Simulation summary

With vdW-DF-cx, we obtain for RuTiCN in P6_3mc (2 GPa) a N(E) within ~0.2 eV of E_F of 0.441 states/eV per atom.

Calculations on CdZnSn2O6 in R3 with GW (G0W0@PBE) yield a calculated energy gap of 2.59 eV.

With GGA-PBE, we obtain for In2Ga3AlN6 in Pm (+0.75% (001) biaxial strain) a volume per atom of 13.1 Å3/atom.

With GGA-PBEsol, we obtain for ZrWO5 in Pm (+1% biaxial strain in the (001) plane) a volume per atom of 13.9 Å3/atom.

Calculations on TaSiC2 in P6_3mc (+3.6% (0001) biaxial strain) with GGA-PBEsol yield a N(E) within ~0.2 eV of E_F of 0.337 states/eV per atom and a ⟨σ_∥⟩ (tension positive) of 13.06 GPa.

Calculations on NbSiC2 in P3m1 with GGA-PBE yield a volume per atom of 12.4 Å3/atom.

Experiment gives unstrained FeZn13 (C2/m) a volume of 14.66 Å³/atom (293 K, diffraction). With CHGNet 0.3.0 (machine-learned potential), we obtain for ζ-FeZn13 (+1.5% (001) biaxial strain) a volume per atom of 14.8 Å3/atom.

Calculations on Ba3Cr2O6 in I4/mmm with PBE+U yield a highest spin magnetic moment among all atomic sites of 2.920 Bohr magnetons.

Calculations on BaCaAl8 in Cmmm with MACE-MPA-0 (machine-learned potential) yield a Voigt–Reuss–Hill shear modulus of 26.55 GPa and a VRH-averaged elastic modulus E of 68.49 GPa.

With GGA-PBEsol, we obtain for MgZn7Se8 in Pm an electron effective mass m* of 0.10 m0.

With MACE-MPA-0 (machine-learned potential), we obtain for Ga5AsSb4 in Imm2 a volume per atom of 28.6 Å3/atom.

Calculations on Zn2SnSiO6 in R3 (+0.8% (0001) biaxial strain) with GGA-PBEsol yield a hole conductivity effective mass (directional harmonic mean) of 2.268 m0, a strain energy per atom of 1.568 meV/atom and a ⟨σ_∥⟩ (tension positive) of 3.380 GPa.